First-principles data

Q: What does r²SCAN give for orthorhombic Sn₂Si₃ (space group Imm2)?
A: The a is 4.141 Å, the b lattice parameter is 4.173 Å, the cell length c is 29.60 Å, the density ρ is 4.178 g/cc, the mean nearest-neighbour (NN) spacing is 2.518 Å and the minimum first-shell distance around Si is 2.426 Å.

Q: What does HISS give for orthorhombic TiPt (space group Cmcm)?
A: The calculated electronic band gap is 0.00 eV.

Task: estimate the GW (G₀W₀@r2SCAN) result for rhombohedral KBiSSe (space group R3m).
Answer: calculated minimum direct band gap 2.507 eV

Q: What does vdW-DF3-opt1 give for triclinic Al₂Cl₂I₃Br (space group P1)?
A: The ΔHf is -1.28 eV atom⁻¹.

Task: estimate the PET-OMat-S (machine-learned potential) result for WIr2Ni (space group P4/mmm).
Answer: C44 131.9 GPa, Poisson's ratio νH in the Hill approximation 0.314, longitudinal sound speed in the polycrystalline material 5.014 km s⁻¹, polycrystalline transverse sound velocity 2.610 km s⁻¹ and Debye temperature derived from elastic moduli 360.5 K

Task: estimate the r²SCAN result for triclinic Zr₂Ta₃Nb₃O₁₂ (space group P1).
Answer: ⟨ε∞⟩ 6.292 and orientationally averaged refractive index in the long-wavelength limit 2.508

Q: What does r2SCAN+rVV10 give for monoclinic InAlSe₂ (space group C2/c)?
A: The electron band mass is 0.23 m_e.

Q: What does r²SCAN give for cubic perovskite LaAlO₃?
A: The volume is 10.9 Å³ per atom.
In experiments on it, the volume is 11.11 Å³/atom (diffraction).

Q: What does r²SCAN give for grossite CaAl₄O₇?
A: The a is 12.86 Å, the b lattice parameter is 8.876 Å, the cell length c is 5.449 Å, the density ρ is 2.897 g/cc, the mean nearest-neighbour (NN) spacing is 1.795 Å and the lattice parameter β (conventional cell) is 106.5 °.
In the lab, it shows a = 12.894, b = 8.89, c = 5.449 Å (powder, X-ray diffraction, on the paper's own axes) and a density of 2.91 g/cm³ (monoclinic).

Task: estimate the PBEsol result for monoclinic Cd₅ZnSe₂S₂Te₂ (space group Cm).
Answer: hole effective mass mh* harmonically averaged over directions 0.202 m_e, Voigt–Reuss–Hill shear modulus 16.51 GPa, Hill-averaged Young's modulus 44.77 GPa, largest normal-mode wavenumber at the simulation cell's Brillouin-zone center 290.0 cm^-1, energy relative to the composition-weighted average of Cd₅ZnSe₄Te₂ and Cd₅ZnS₄Te₂ in their Cm forms -0.363 meV atom⁻¹ and Poisson's ratio νH in the Hill approximation 0.356

Task: estimate the rVV10 result for 1T-HfSe2 (space group P-3m1) (-1.6% uniaxial strain along [1-100]).
Answer: E_strained − E_unstrained 2.200 meV atom⁻¹ and stress along the uniaxial loading direction (positive for tension) -1.711 GPa

Task: estimate the PBEsol result for rhombohedral RaSrS₂ (space group R-3m).
Answer: volume 30.5 Å³ per atom